Formula; Symmetry; System; Method; Result; measured
AlGaO5Pt; No. 2; -; r²SCAN; theoretical least direct gap 1.29 eV; -
Al2SiO5; Pbam; -; r²SCAN; theoretical least direct gap 4.27 eV; Al2SiO5 (Pnma): band gap = 9.1 eV (single crystal, XPS valence edge plus core-level electron energy loss onset)
LaO3Y; No. 8; -; HSE06; "theoretical least direct gap 5.16 eV; theoretical band gap with spin-orbit coupling 4.88 eV"; -
AlBe3C3Sc; No. 160; -; HSE06; theoretical least direct gap 2.54 eV; -
Ba3SeO6; R-3; -; HSE06; theoretical least direct gap 4.67 eV; -
FMnO; No. 59; -; HSE06; theoretical least direct gap 1.30 eV; -
BCsSe3Sr; No. 198; without spin polarization; r2SCAN+rVV10; theoretical least direct gap 3.71 eV; -
O4SiZn2; No. 70; -; HSE06; theoretical least direct gap 4.59 eV; O4SiZn2 (willemite, R-3): band gap = 5.4 eV
Bi3GaSe6; No. 11; -; r2SCAN+rVV10; theoretical least direct gap 1.04 eV; -
InSc3Se6; No. 3; -; r2SCAN+rVV10; theoretical least direct gap 0.88 eV; -
O4Sn2V; No. 135; -; HSE06; theoretical least direct gap 1.52 eV; -
Al2MoSe4; No. 2; -; r2SCAN+rVV10; theoretical least direct gap 1.09 eV; -